Computed values

BaTeS3 (space group Pna21) by HSE06 → calculated band gap 2.0 eV
tetragonal KFrN<sub>4</sub> (space group I4<sub>1</sub>/amd) by HSE06 → calculated band gap 0.0 eV
CsTaOCl4 (space group C2) by r²SCAN+rVV10 → calculated band gap 3.3 eV
tetragonal GaCo<sub>2</sub>V<sub>2</sub>Sb (space group I-42d) by HSE06 → calculated band gap 1.4 eV
monoclinic Mn<sub>2</sub>CuBa<sub>2</sub>F<sub>14</sub> (space group C2/c) by HSE06 → calculated band gap 3.8 eV
tetragonal ZnPd<sub>3</sub>Hf<sub>2</sub> (space group P4mm) by r2SCAN → calculated band gap 0.0 eV
orthorhombic Al<sub>5</sub>Ag<sub>2</sub>Sr (space group Immm) by r2SCAN → calculated band gap 0.0 eV
open-framework Si (Si24) by HSE06 → calculated band gap 1.5 eV; vs measured: band gap = 1.29 eV (powder, optical absorption edge)
monoclinic Zr<sub>2</sub>MnK<sub>2</sub>Te<sub>6</sub> (space group C2/m) by HSE06 → calculated band gap 0.9 eV
NiPd3Te8 (space group C2/m) by HSE06 → calculated band gap 0.0 eV
monoclinic Ag<sub>9</sub>Hf (space group C2/m) by r2SCAN → calculated band gap 0.0 eV
MnSn2F6 (space group C2/c) by HSE06 → calculated band gap 4.6 eV
spinel MgY<sub>2</sub>S<sub>4</sub> by HSE06 → calculated band gap 2.8 eV; vs measured: MgY2S4 (phase not stated): band gap = 2.38 eV (monoclinic)
triclinic PuFeF<sub>6</sub> (space group P-1) by HSE06 → calculated band gap 0.0 eV
monoclinic Mn<sub>2</sub>Sr<sub>2</sub>RaSi<sub>4</sub>O<sub>14</sub> (space group C2) by r²SCAN+U → calculated band gap 2.0 eV
CsRb2AgF5 (space group Immm) by r2SCAN → calculated band gap 0.0 eV
Ca2Bi2O7 (space group Imma) by HSE06 → calculated band gap 1.9 eV
monoclinic CrTlAsO<sub>6</sub> (space group C2) by HSE06 → calculated band gap 1.9 eV
K4SrP2S8 (space group Ibam) by HSE06 → calculated band gap 4.0 eV
Cu2GaAlS4 (space group I-42m) by HSE06 → calculated band gap 2.2 eV
Rb2Ce2MgSe6 (space group C2/m) by HSE06 → calculated band gap 2.0 eV
tetragonal MnGeOSe (space group P4/nmm) by HSE06 → calculated band gap 1.4 eV
C8H7ClO2S (space group P21/c) by HSE06 → calculated band gap 4.0 eV
monoclinic PaGaI<sub>6</sub> (space group C2/m) by HSE06 → calculated band gap 1.7 eV